DFT results

| crystal | symmetry | case | method | volume [A^3/atom] | measured |
|---|---|---|---|---|---|
| GeSi₅ | Imm2 | P = 8 GPa | Tersoff (force field) | 19 | - |
| SiO₂ | Ama2 | +2% biaxial strain parallel to (100) | Vashishta (force field) | 15 | unstrained SiO2 (P3121): volume = 12.62 Å³/atom (diffraction) |